Simulation summary

crystal	space group	system	method	remark	result	experimental value
8H-ZnS	#186	-0.5% biaxial strain in the (10-10) plane	GGA-PBEsol	-	elastic strain energy 0.486 meV atom⁻¹; average in-plane normal stress (+ tensile, − compressive) -0.693 GPa	-
CrMo$_{5}$Zr$_{2}$N$_{8}$	#10	+2.4% biaxial strain in the (001) plane	PET-OMat-S (machine-learned potential)	-	elastic strain energy 15.58 meV atom⁻¹; average in-plane normal stress (+ tensile, − compressive) 9.466 GPa	-
1T-PtTe$_{2}$	-	-	r2SCAN meta-GGA	-	DOS within ~0.2 eV of E$_{F}$ 0.389 states/eV per atom; mean carrier speed at the Fermi energy 5.566 10⁵ m/s	-
Sn$_{3}$GeSi$_{2}$N$_{8}$	#5	-	PET-OMAD-S (machine-learned potential)	-	E$_{form}$ -0.29 eV/atom	-
Ti$_{4}$CuLiS$_{8}$	#216	-	r2SCAN meta-GGA	doubtful	DOS within ~0.4 eV of E$_{F}$ 0.483 states/eV per atom	-
HgAuPd$_{2}$	#225	-	vdW-DF-cx	-	DOS within ~0.2 eV of E$_{F}$ 0.284 states/eV per atom; mean carrier speed at the Fermi energy 7.948 10⁵ m/s	-
Co$_{3}$FeB$_{4}$	#6	+1% uniaxial strain along [001]	GGA-PBE	-	net magnetic moment μ 0.12 μB per atom	-
Zn$_{2}$MgO$_{3}$	#156	-	rSCAN	-	calculated energy gap 1.79 eV	Zn2MgO3 (alloy, P63mc): band gap = 3.99 eV (film, optical transmission)
tetragonal KCuTiN2	P-4m2	+1% biaxial strain parallel to (001)	TPSS	-	harmonic mean of the directional hole effective masses 1.488 m₀	-
Ru$_{4}$GeSi	#187	-	GGA-PBE	-	DOS within ~0.2 eV of E$_{F}$ 1.297 states/eV per atom; spin polarization around the Fermi energy -33.33 %; largest local spin magnetic moment μ$_{spin}$ 0.680 Bohr magnetons	-
CaFe2P2	I4/mmm	-	r2SCAN meta-GGA	-	DOS within ~0.2 eV of E$_{F}$ 0.360 states/eV per atom	-
Sn$_{3}$S$_{5}$Se	#156	-	HSE06 hybrid DFT	-	calculated minimum direct band gap 1.984 eV	-
Pb$_{2}$MnLa	#139	-	GGA-PBE	not the ground state	DOS within ~0.2 eV of E$_{F}$ 0.796 states/eV per atom; spin polarization around the Fermi energy -19.07 %; largest local spin magnetic moment μ$_{spin}$ 3.765 Bohr magnetons	-
ZrS$_{2}$	-	2D slab	r2SCAN meta-GGA	-	ionisation energy 6.81 eV	-
GaPt$_{2}$Sb	#31	+2.4% biaxial strain in the (001) plane	TPSS	-	DOS within ~0.2 eV of E$_{F}$ 0.267 states/eV per atom	-
MoNbN$_{2}$	#164	-	PET-OMAD-S (machine-learned potential)	-	E$_{form}$ -0.89 eV/atom	-
rhombohedral FeBiO$_{3}$	#161	+2.4% biaxial strain in the (0001) plane	GGA-PBEsol	doubtful	elastic strain energy 12.43 meV atom⁻¹	-
AlScO$_{3}$	#194	-	GGA-PBEsol	-	Debye temperature (elastic) 794.1 K	-
NbTa$_{5}$C$_{6}$	#47	+1.5% biaxial strain in the (001) plane	DFT-LDA	-	DOS within ~0.4 eV of E$_{F}$ 0.325 states/eV per atom	-
MnTiSr$_{2}$O$_{6}$	#123	at 12 GPa	PET-OMat-S (machine-learned potential)	not the ground state	cell volume per atom 11.2 A^3/atom	-
TaNb7C4N4	C2	-	MACE-MPA-0 (machine-learned potential)	-	E$_{form}$ -0.61 eV/atom	-
pyrochlore Ta$_{2}$Cd$_{2}$O$_{7}$	-	-	LDA (VWN)	-	calculated minimum direct band gap 2.317 eV	-
fcc Pt	-	-	GGA-PBE	-	bulk modulus 253 GPa	bulk modulus = 278 GPa (compressibility)
Pd5AlI2	-	sheet, +0.75% uniaxial strain in its plane, at right angles to a shortest lattice vector	GGA-PBEsol	without LO-TO splitting	maximum zone-center phonon frequency (no LO-TO splitting) 265 1/cm	-
hexagonal Na$_{3}$Sb	-	-	DFT-LDA	-	lowest optical-branch frequency at the BZ center (negative for an imaginary mode) 48.36 1/cm	-
HfZr2SnO8	Amm2	+0.5% biaxial strain in the (010) plane	GGA-PBE	-	longest Sn–neighbour distance in the first coordination sphere 2.087 Å; ε$_{zz}$ (z normal to the (010) plane) -0.456 %	-
Si$_{5}$GeN$_{8}$	#6	-2.4% biaxial strain in the (100) plane, other dimensions held	GGA-PBEsol	-	calculated minimum direct band gap 4.510 eV	-
Ru$_{4}$SiPd	#187	-	GGA-PBE	doubtful	net magnetic moment μ 0.37 μB per atom	-
Si-I	-	-	PBE0@PBE	-	calculated energy gap 1.73 eV	band gap = 1.17 eV (diamond)
TiNbCo4Al2	Pmm2	-	DFT-LDA	doubtful: it includes the strain energy of another functional's geometry	E$_{form}$ -0.29 eV/atom	-
L12 FeNi$_{3}$	-	at 7.5 GPa	EAM (force field)	-	cell volume per atom 10.1 A^3/atom	FeNi3 (Pm-3m) at ambient pressure: volume = 11.14 Å³/atom (diffraction)
Ni$_{4}$PtPdMn$_{2}$	#25	-	PET-OMat-S (machine-learned potential)	-	bulk modulus 159 GPa	-